First-principles data

hexagonal FeCo5 [P-6m2], (11-20) surface plane, thickness t = 3.7 Å; DFT (PBEsol); WF 4.42 eV
orthorhombic VRuO4 [Cmmm], (010) surface plane, thickness t = 13.3 Å; DFT (PBE); WF 6.19 eV
RuGe2, (111) film, about 14 Å thick; DFT (PBE); WF 4.62 eV
tetragonal tungsten digermanide [I4/mmm], (110) surface plane, thickness t = 7.0 Å; DFT (PBE); WF 4.37 eV
trigonal CoRhAl [P3m1], (11-20) surface plane, thickness t = 5.4 Å; AM05; WF 4.23 eV
trigonal tellurium [P3221], (0001) surface plane, thickness t = 9.9 Å; DFT (PBEsol); WF 4.43 eV; vs measured: Te (P3121): work function 4.73 eV (thermal work function)
HfC, (110) film, about 10 Å thick, with Zr for the outermost Hf; DFT (PBE); WF 3.31 eV
hcp Sr [P63/mmc], (10-10) surface, 10.8 Å film; optB86b-vdW; WF 2.67 eV; vs measured: Sr (Fm-3m): work function 2.7403 eV (effective Richardson-Dushman value, from emission slope, thermionic emission)
orthorhombic chromium diantimonide [Pnnm], (010) surface plane, thickness t = 3.4 Å; DFT (PBEsol) (remark: not the ground state); WF 4.57 eV
VWSi4 [C2/m], (100) surface, 15.7 Å film; optB86b-vdW; WF 4.47 eV
monoclinic IrCoSi2 [P21], (001) surface plane, thickness t = 13.9 Å; DFT-LDA; WF 4.79 eV
rammelsbergite (NiAs2) [Pnnm], (010) surface, 14.4 Å film; DFT (PBE); WF 4.67 eV
orthorhombic TiIrO4 [Cmmm], (100) surface plane, thickness t = 6.4 Å; DFT (PBEsol); WF 5.70 eV
CuC2N2S2, substitutional iron impurity at the copper site (Fe_Cu) in a sheet, 1-in-5 replacement; RPBE (remark: not the ground state); WF 5.40 eV
WSi2, (001) film, about 8 Å thick, with Ge for the outermost Si; DFT (PBEsol); WF 4.56 eV
hcp scandium, (0001) surface plane, thickness t = 10.2 Å; rSCAN; WF 3.80 eV; vs measured: Sc (P63/mmc): work function 3.5 eV